Computed values

* Cu3BiY2O6 (space group #12): GGA-PBEsol E_f -1.9 eV atom⁻¹
* NbZrSe2Te2 (space group #10), Bi_{Te}, substitution level 1/8: rVV10 substitutional energy 1.2 eV
* Cr7Nb6 (space group #166): GGA-PBEsol volume 14 A^3/atom
* PdAuAgCu (space group P4mm), Hg substituting for Au, 1 in 8: r²SCAN mean density of states in a window of roughly ±0.4 eV centred on E_F 0.304 states/eV per atom
* TiCoNiZn (space group I-4m2), (100) surface, 3.8 Å film: r²SCAN average nearest-neighbor distance 2.350 Å, slab thickness between the outermost nuclei 2.299 Å, shortest interatomic contact 2.309 Å
* PdRhLaSbAs (space group #129), neutral Vac_{Rh}, calculated in a cell of 30 atoms: HSE06 mean density of states in a window of roughly ±0.4 eV centred on E_F 0.322 states/eV per atom
* SnRhMnTi (space group #216), neutral Vac_{Sn}, 32-atom cell, μ_i = μ_i(pure element): rev-vdW-DF2 (remark: doubtful: it includes the strain energy of another functional's geometry) defect formation energy 3.8 eV
* Rb2Se5 (space group C2/m), (010) surface, 17.0 Å film: GGA-PBEsol calculated band gap E_g 0.8 eV
* Cu8Sn (space group I4/mmm), (001) surface, 7.4 Å film: EV93 (remark: doubtful: the k-mesh, or the interpolation on it, may be too coarse) mean density of states in a window of roughly ±0.2 eV centred on E_F 0.232 states/eV per atom
* DyCuSi (space group P63/mmc): MACE-MPA-0 (machine-learned potential) volume 19 A^3/atom [lab value: volume 18.40 Å³/atom (diffraction)]
* SnHfS4 (space group #74), Al_{Hf}, substitution level 1/4: GGA-PBEsol calculated widest band gap in the vicinity of the Fermi level 0.219 eV, calculated occupied-unoccupied gap 0.000 eV
* Au13Cu3 (space group Amm2): GGA-PBEsol mean density of states in a window of roughly ±0.4 eV centred on E_F 0.281 states/eV per atom
* Al3Ru4W (space group #139), (100) face, film thickness 6.4 Å: HSE06 calculated band gap E_g 0.0 eV
* GaTi2N (space group #194), Cd_{Ga}, substitution level 1/8: GAM mean density of states in a window of roughly ±0.4 eV centred on E_F 0.461 states/eV per atom
* rhombohedral FeBiO3 (space group #161), Li_{Bi}, substitution level 1/8: r2SCAN+rVV10 substitutional energy 0.4 eV
* Bi2Pd4Sr3Sb2 (space group #164), In_{Bi}, substitution level 1/8: PET-OMat-S (machine-learned potential) substitutional energy -0.3 eV
* Al3CuRu2 (space group #123): SOGGA (remark: doubtful: it includes the strain energy of another functional's geometry) E_f -0.5 eV atom⁻¹
* MnW3V4 (space group #123), neutral vanadium on the manganese site, calculated in a cell of 32 atoms: r²SCAN mean outward NN displacement Δr around the defect 0.024 Å, largest displacement of a host atom 0.024 Å
* SbSeCl (space group #166), two-dimensional crystal, 2 ML: rVV10 hole effective mass (harmonic mean over directions) 1.048 m₀
* PdCaO3 (space group #182), Na_{Ca}, substitution level 1/6: r²SCAN net spin magnetization integrated over the cell 0.999 μ_B, maximum local spin moment 0.060 μ_B
* Cu2SiS3 (space group #44): GGA-PBEsol volume 17 A^3/atom
* NiZrHf2 (space group #123), (110) face, film thickness 8.9 Å: HSE06 mean density of states in a window of roughly ±0.2 eV centred on E_F 0.702 states/eV per atom
* Zn3Hg2MgTe6 (space group #156), In_{Hg} (site 2 of 2), substitution level 1/8: PBEsol+D3 (remark: doubtful: it includes the strain energy of another functional's geometry) substitutional energy 0.2 eV
* Co8Ga (space group I4/mmm), Zn substituting for Co (next to 11 Co and 1 Ga), 12.5% Zn: r²SCAN mean density of states in a window of roughly ±0.4 eV centred on E_F 0.753 states/eV per atom, spin polarisation of the electronic states near the Fermi level -61.90 %, net spin magnetization integrated over the cell 11.56 μ_B, maximum local spin moment 1.753 μ_B